crystal; space group; case; functional; remark; result; measured
ZnSc6Te2; P-62m; hafnium substitutional on scandium (Hf_Sc) (12-fold site), 1/18 substitution; MS-B86bl; doubtful: it includes the strain energy of another functional's geometry; substitution energy 0.31 eV; -
Ga6Cu3La2; P-62m; (10-10)-oriented surface, 19.7-Å-thick slab; DFT (PBEsol); -; electronic density of states near the Fermi level (within about 0.2 eV) 0.599 states/eV per atom; -
1T-hafnium(IV) telluride; P-3m1; -; rev-vdW-DF2; -; electronic density of states near the Fermi level (within about 0.4 eV) 0.252 states/eV per atom; -
Ni2Mg3O6; I4/mmm; -; DFT (PBEsol); -; net spin moment 0.14 μB/atom; -
Pd3PtSe8; C2/m; two-dimensional structure, layer count 1; rVV10; -; cleavage energy E_cl 0.63 J/m²; -
strontium selenite; P21/m; (100)-oriented surface, 4.2-Å-thick slab; r2SCAN meta-GGA; -; "average nearest-neighbour interatomic distance 1.855 angstrom; film thickness t from the outermost nuclear positions 2.590 angstrom; minimum interatomic distance 1.697 angstrom"; -
AgHgSBr; Pmma; P substituting for S, 1 in 8; r2SCAN meta-GGA; doubtful; substitution energy 1.39 eV; -
Ni2Ge3O8; C2/m; (110)-oriented surface, 9.8-Å-thick slab; vdW-DF2; -; largest local spin magnetic moment μ_spin 1.614 μB; -
Ni2Nb; I4/mmm; (001)-oriented surface, 11.7-Å-thick slab; MS1; -; surface energy σ 2.59 J/m²; -
SnGa4Zn3Ca2; P-4m2; neutral zinc monovacancy (V_Zn) (5-fold site), 30 atoms per supercell; DFT (PBEsol); -; electronic density of states near the Fermi level (within about 0.4 eV) 0.313 states/eV per atom; -
calcium molybdenum oxide; C2/m; -; OFR2; -; "theoretical maximum bandgap in the neighbourhood of the Fermi energy 3.980 eV; theoretical E_gap (HOMO-LUMO) 3.980 eV"; CaMoO4 (tetragonal scheelite, I41/a): band gap 4.5 eV (single crystal, optical absorption)
Al3Zr2Hf2; Cmmm; neutral aluminum monovacancy (V_Al), 28 atoms per supercell; r2SCAN+SOC; -; electronic density of states near the Fermi level (within about 0.4 eV) 0.593 states/eV per atom; -
BaAu2AlSn; P4/nmm; neutral Sn-on-Au antisite (4-fold site), 30-atom cell; HSE06 hybrid DFT; -; electronic density of states near the Fermi level (within about 0.4 eV) 0.365 states/eV per atom; -
Hf6PtBi; Pm-3; neutral Bi vacancy, 32-atom cell; rev-vdW-DF2; -; electronic density of states near the Fermi level (within about 0.4 eV) 0.989 states/eV per atom; -
AlGa3N2As2; Cm; neutral native aluminum interstitial (Al_i), 32-atom simulation cell, with respect to the elemental phases; mBEEF; doubtful: it includes the strain energy of another functional's geometry; formation enthalpy 0.77 eV; -
Zn4Mg3S7; Cm; neutral magnesium monovacancy (V_Mg) (site 1 of 3), 42-atom simulation cell, with respect to the elemental phases; PET-OMat-S (machine-learned potential); -; formation enthalpy 5.37 eV; -